Calculated properties

Q: What does DFT (PBEsol) give for F6FeV (R-3) (+2% biaxial strain in the (0001) plane) (remark: doubtful)?
A: The unit-cell parameter c is 13.21 Å and the lattice strain perpendicular to the (0001) planes is -0.678 %.

Q: What does r2SCAN meta-GGA give for Bi2CdSi (I-42d) (-1% uniaxial strain along [100])?
A: The unit-cell parameter c is 12.50 Å, the theoretical density is 6.909 g/cc, the nearest-neighbor distance averaged over all atoms is 2.749 Å, the minimum distance from Cd to its nearest neighbors is 2.896 Å, the d_max from Cd to its first coordination shell is 2.896 Å and the average strain perpendicular to the loading direction is 0.375 %.

Q: What does HSE06 hybrid DFT give for CsKNaSb (P-3m1) (remark: doubtful: two programs disagree under PBEsol)?
A: The unit-cell parameter c is 11.99 Å.

Q: What does r2SCAN+D3(BJ) give for BiGa3S2Te4 (R3m) (remark: doubtful: two programs disagree under rVV10)?
A: The unit-cell parameter c is 58.15 Å.

Task: estimate the DFT (PBEsol) result for SnTa3 (Cmmm).
Answer: unit-cell parameter c 3.693 Å, theoretical density 15.11 g/cc, nearest-neighbor distance averaged over all atoms 2.886 Å and average nearest-neighbor distance around Sn (CN = 12) 2.970 Å

Q: What does DFT (PBEsol) give for AgCl2Na (P-4m2) (remark: doubtful)?
A: The unit-cell parameter c is 5.588 Å.

Q: What does r2SCAN+D3(BJ) give for In2SeS (Cm) (-2% uniaxial strain along [010]) (remark: doubtful: two programs disagree under rev-vdW-DF2)?
A: The unit-cell parameter c is 4.747 Å.

Q: What does r2SCAN meta-GGA give for tetragonal lead titanium oxide (P4mm) (+2% uniaxial strain along [100]) (remark: doubtful: two programs disagree under PBEsol)?
A: The unit-cell parameter c is 4.359 Å, the minimum distance from O to its nearest neighbors is 1.745 Å and the average strain perpendicular to the loading direction is -1.427 %.
Measurements on unstrained PbTiO3 (P4mm) find a = 3.9, c = 4.151 Å (diffraction).